Calculated properties

LiGdCl₄ (space group I4₁/a, no. 88); DFT (r2SCAN); mean atomic volume 23.0 A^3/atom; vs measured: volume = 22.91 Å³/atom (diffraction)
ZnZrNb₂N₄ (space group Pnnm, no. 58); DFT (r2SCAN); volumetric mass density 7.66 g cm⁻³; cohesive energy 6.14 eV per atom; density of states at the Fermi energy 0.02 per eV per atom
LiYb2ZnIn2 (space group P-6m2); DFT (r2SCAN); mean atomic volume 23.4 A^3/atom
Hf₂Ir₂Au (space group P4/mbm, no. 127); DFT (PBE); mean atomic volume 18.4 A^3/atom
Rb₂SeS₄ (space group C2/m, no. 12); r²SCAN+rVV10; net magnetization 0.00 Bohr magnetons per atom
Na₂FeS₂ (space group Ibam, no. 72), double counting: following, kelvin: 600; PBEsol+DMFT at 600 K; share of the density of states projected onto magnetic ions at the poorer edge of that gap 79 %
FeIr3 (space group Cmmm); r²SCAN with spin-orbit coupling, self-consistent; magnetic anisotropy constant K (r²SCAN, self-consistent) 2.81 MJ/m³; MCA energy per magnetic atom calculated self-consistently with r²SCAN 0.971 meV
Hf₆CoBe₂ (space group Immm, no. 71); DFT (r2SCAN); net magnetization 0.00 Bohr magnetons per atom